First-principles data

DFT (PBEsol) predicts that ordered W2.5Mo0.5Si (No. 115) has an intrinsic resistivity at 300 K of 13.8 μΩ·cm. r2SCAN meta-GGA predicts that Ti2InC (P63/mmc) (+2.4% biaxial strain in the (10-10) plane) has an intrinsic resistivity at 300 K of 13.8 μΩ·cm. When unstrained Ti2InC (P63/mmc) is measured, the resistivity is 20 μΩ cm (300 K). DFT (PBEsol) gives CuTi2As4 (No. 115) an intrinsic resistivity at 300 K of 36.4 μΩ·cm. r2SCAN meta-GGA predicts that Al2InNi3 (No. 123) has an intrinsic resistivity at 300 K of 6.5 μΩ·cm. r2SCAN meta-GGA predicts that AuPdCa2 (No. 38) has an intrinsic resistivity at 300 K of 9.5 μΩ·cm. DFT (PBEsol) gives NbTaHf2C4 (No. 25) an intrinsic resistivity at 300 K of 20.7 μΩ·cm. DFT (PBEsol) predicts that AlNbZrC (No. 186) has an intrinsic resistivity at 300 K of 19.7 μΩ·cm. r2SCAN meta-GGA predicts that Sc2AsSe (No. 194) has an intrinsic resistivity at 300 K of 26.6 μΩ·cm. DFT (PBEsol) gives ordered Zr0.25Ti0.75C (No. 65) an intrinsic resistivity at 300 K of 15.7 μΩ·cm. DFT (PBEsol) gives ordered V3Ge0.5Si0.5 (No. 200) (remark: doubtful) an intrinsic resistivity at 300 K of 131.5 μΩ·cm. DFT (PBEsol) predicts that CoHf2 (No. 140) has an intrinsic resistivity at 300 K of 89.3 μΩ·cm. DFT (PBEsol) predicts that Al3Cu2IrY3 (No. 189) has an intrinsic resistivity at 300 K of 89.6 μΩ·cm. r2SCAN meta-GGA predicts that Al2V5TiC4 (No. 156) has an intrinsic resistivity at 300 K of 24.8 μΩ·cm. DFT (PBEsol) predicts that Ba2Sb (No. 225) (remark: doubtful: two programs disagree under PBEsol) has an intrinsic resistivity at 300 K of 62.7 μΩ·cm. DFT (PBEsol) predicts that Al2NiTi (No. 63) has an intrinsic resistivity at 300 K of 31.1 μΩ·cm. r2SCAN meta-GGA gives Hf2InC (hafnium indium carbide) (No. 166) an intrinsic resistivity at 300 K of 12.5 μΩ·cm. When Hf2InC (P63/mmc) is measured, the resistivity is 20 μΩ cm (polycrystal, 295 K). r2SCAN meta-GGA predicts that HfZr4Ag (P4/mmm) has an intrinsic resistivity at 300 K of 68.1 μΩ·cm. r2SCAN meta-GGA gives Hf3N2 (No. 160) an intrinsic resistivity at 300 K of 80.7 μΩ·cm. DFT (PBEsol) predicts that ScZrZn2 (P4/mmm) has an intrinsic resistivity at 300 K of 53.8 μΩ·cm. DFT (PBEsol) gives WVHf (No. 129) an intrinsic resistivity at 300 K of 39.3 μΩ·cm. r2SCAN meta-GGA predicts that CuO (copper monoxide) (No. 131) (-1.2% [001] uniaxial strain) has an intrinsic resistivity at 300 K of 37.0 μΩ·cm. DFT (PBEsol) predicts that T′-lanthanum copper oxide has an intrinsic resistivity at 300 K of 27.2 μΩ·cm. DFT (PBEsol) predicts that Zr3TaC4 (No. 221) has an intrinsic resistivity at 300 K of 18.0 μΩ·cm. DFT (PBEsol) gives InCuSr (No. 12) an intrinsic resistivity at 300 K of 35.9 μΩ·cm. DFT (PBEsol) predicts that Nb5TaN6 (No. 189) has an intrinsic resistivity at 300 K of 18.2 μΩ·cm. DFT (PBEsol) predicts that Rh (P63/mmc) (-1% biaxial strain in the (0001) plane) has an intrinsic resistivity at 300 K of 6.6 μΩ·cm. When unstrained Rh (Fm-3m) is measured, the resistivity is 4.51 μΩ cm (293 K, cold worked). r2SCAN meta-GGA predicts that InCuNi2 (No. 119) has an intrinsic resistivity at 300 K of 7.2 μΩ·cm. r2SCAN meta-GGA gives Zr3Mg (No. 59) (remark: doubtful) an intrinsic resistivity at 300 K of 111.3 μΩ·cm. r2SCAN meta-GGA predicts that TiPtCu2 (I4/mmm) has an intrinsic resistivity at 300 K of 46.3 μΩ·cm. r2SCAN meta-GGA gives Cu2Pd3W (No. 123) an intrinsic resistivity at 300 K of 14.8 μΩ·cm. r2SCAN meta-GGA gives ZnPd5Se (No. 123) an intrinsic resistivity at 300 K of 29.1 μΩ·cm. DFT (PBEsol) predicts that Nb3Ta2Zr (No. 123) has an intrinsic resistivity at 300 K of 39.9 μΩ·cm.